First-principles data

Q: What does SevenNet-l3i5 (machine-learned potential) give for BeZnGe2Bi4 (I-4) (remark: without LO-TO splitting)?
A: The highest phonon wavenumber at q = 0 (without LO–TO splitting) is 335 cm^-1.

Task: estimate the PBEsol result for Na2Mg2PAs (P4mm) (remark: without LO-TO splitting).
Answer: highest phonon wavenumber at q = 0 (without LO–TO splitting) 338 cm^-1

Q: What does PBEsol give for CaCoSn (P4/nmm) (remark: without LO-TO splitting)?
A: The highest phonon wavenumber at q = 0 (without LO–TO splitting) is 224 cm^-1.

Q: What does r²SCAN give for CaScSe2 (P4/mmm) (remark: without LO-TO splitting)?
A: The highest phonon wavenumber at q = 0 (without LO–TO splitting) is 261 cm^-1.

Task: estimate the PBEsol result for Zn3Ag3Al2 (P-62m) (remark: without LO-TO splitting).
Answer: highest phonon wavenumber at q = 0 (without LO–TO splitting) 271 cm^-1

Q: What does PET-OMAD-S (machine-learned potential) give for TiIrCu (Cmcm) (at 2.5 GPa) (remark: without LO-TO splitting)?
A: The highest phonon wavenumber at q = 0 (without LO–TO splitting) is 283 cm^-1.

Task: estimate the PBEsol result for In3Ga2Al2As7 (R3m) (remark: without LO-TO splitting).
Answer: highest phonon wavenumber at q = 0 (without LO–TO splitting) 364 cm^-1

Task: estimate the PET-OMat-S (machine-learned potential) result for V2CPb (P6_3/mmc) (lattice fixed to that of V2CSn) (remark: without LO-TO splitting).
Answer: highest phonon wavenumber at q = 0 (without LO–TO splitting) 672 cm^-1

Task: estimate the SevenNet-0 (machine-learned potential) result for YTi2N3 (I4/mmm) (P = 1.5 GPa) (remark: without LO-TO splitting).
Answer: highest phonon wavenumber at q = 0 (without LO–TO splitting) 532 cm^-1

Measurements on unstrained CdTe (F-43m) find a highest zone-centre phonon of 141 cm⁻¹ (Raman scattering).
Q: What does PBEsol give for cinnabar-phase cadmium telluride (+1% axial strain in the [1-100] direction) (remark: without LO-TO splitting)?
A: The highest phonon wavenumber at q = 0 (without LO–TO splitting) is 170 cm^-1.

Task: estimate the SevenNet-l3i5 (machine-learned potential) result for Rb5KSOTe (P4mm) (remark: without LO-TO splitting).
Answer: highest phonon wavenumber at q = 0 (without LO–TO splitting) 253 cm^-1

Experimentally, FeCr2S4 (cubic spinel, Fd-3m) has a highest zone-centre phonon of 380 cm⁻¹ (single crystal, FIR reflectivity).
Task: estimate the PET-OMat-S (machine-learned potential) result for iron chromium sulfide (C2/m) (remark: without LO-TO splitting).
Answer: highest phonon wavenumber at q = 0 (without LO–TO splitting) 397 cm^-1

Q: What does MACE-MPA-0 (machine-learned potential) give for Co2PdSn4 (R-3m) (+2.25% biaxial strain in the (0001) plane, other dimensions held) (remark: without LO-TO splitting)?
A: The highest phonon wavenumber at q = 0 (without LO–TO splitting) is 180 cm^-1.

Q: What does PBEsol give for InGa2Bi3 (I-4m2) (remark: without LO-TO splitting)?
A: The highest phonon wavenumber at q = 0 (without LO–TO splitting) is 182 cm^-1.

Task: estimate the LDA result for Cs2HgF5 (P4/mmm) (remark: without LO-TO splitting).
Answer: highest phonon wavenumber at q = 0 (without LO–TO splitting) 475 cm^-1

Q: What does PBEsol give for Ra2ZrSnO6 (Fm-3m) (+2% biaxial strain in the (001) plane) (remark: without LO-TO splitting)?
A: The highest phonon wavenumber at q = 0 (without LO–TO splitting) is 709 cm^-1.

Q: What does PBEsol give for Au3SiF7 (Cm) (remark: without LO-TO splitting)?
A: The highest phonon wavenumber at q = 0 (without LO–TO splitting) is 802 cm^-1.

Task: estimate the r²SCAN result for ScHfTaO6 (P4_2nm) (+4.5% [100] uniaxial strain, lateral dimensions fixed) (remark: without LO-TO splitting).
Answer: highest phonon wavenumber at q = 0 (without LO–TO splitting) 788 cm^-1

Q: What does PBEsol give for Te3SeO8 (C2) (at 2 GPa) (remark: without LO-TO splitting)?
A: The highest phonon wavenumber at q = 0 (without LO–TO splitting) is 764 cm^-1.

Q: What does PBEsol give for Rb2Sr2AsSb (P4mm) (remark: without LO-TO splitting)?
A: The highest phonon wavenumber at q = 0 (without LO–TO splitting) is 147 cm^-1.

In the lab, GaAs (P63mc) shows a highest zone-centre phonon of 267 cm⁻¹ (nanostructure, Raman scattering at room temperature).
Q: What does r²SCAN give for WZ gallium(III) arsenide (remark: without LO-TO splitting)?
A: The highest phonon wavenumber at q = 0 (without LO–TO splitting) is 265 cm^-1.

Task: estimate the PBEsol result for Ga3AlAsSb2P (Pm) (remark: without LO-TO splitting).
Answer: highest phonon wavenumber at q = 0 (without LO–TO splitting) 403 cm^-1

Q: What does r2SCAN+D3(BJ) give for NbSe2 (R-3m) (remark: without LO-TO splitting)?
A: The highest phonon wavenumber at q = 0 (without LO–TO splitting) is 312 cm^-1.

Q: What does PBEsol give for Cu2SnSb (R3m) (remark: without LO-TO splitting)?
A: The highest phonon wavenumber at q = 0 (without LO–TO splitting) is 176 cm^-1.